Computed values

At the DFT (r2SCAN) level, Pd13 Si2 [P-1, triclinic] shows a calculated Eg of 0.00 eV.
According to DFT (r2SCAN), Pd6 Sn9 Zr5 [P2221, orthorhombic] has a calculated Eg of 0.00 eV.
At the r2SCAN+D4 level, B18 Li1 N18 [P3m1, trigonal] (spin-unpolarized) shows a calculated Eg of 0.00 eV.
According to DFT (r2SCAN), Cu2 Ni1 Sr3 [Cmcm, orthorhombic] has a calculated Eg of 0.00 eV.
At the r2SCAN+rVV10 level, Cr23 O72 Os1 [Pm, monoclinic] shows a calculated Eg of 0.41 eV.
According to hybrid DFT (HSE06), AcP [P63/mmc] has a calculated Eg of 0.59 eV.
According to DFT (r2SCAN), Cd1 Ge1 In3 N5 [C2221, orthorhombic] has a calculated Eg of 0.26 eV.
At the hybrid DFT (HSE06) level, Cs2 F24 K6 Rb6 Si4 Te3 [R-3m, rhombohedral] shows a calculated Eg of 3.05 eV.
According to hybrid DFT (HSE06), HfOS [P4/nmm] has a calculated Eg of 1.96 eV.
At the r2SCAN+D4 level, O15 S2 Te3 [C2/c, monoclinic] shows a calculated Eg of 1.18 eV.
At the hybrid DFT (HSE06) level, M'-yttrium tantalate [P2/c, monoclinic] shows a calculated Eg of 5.69 eV. Experiment gives YTaO4 (P2/c) an optical gap of 5.1 eV (at an unstated temperature, from absorption and luminescence, on a powder).
According to hybrid DFT (HSE06), LuAsO4 [I41/amd] has a calculated Eg of 5.98 eV.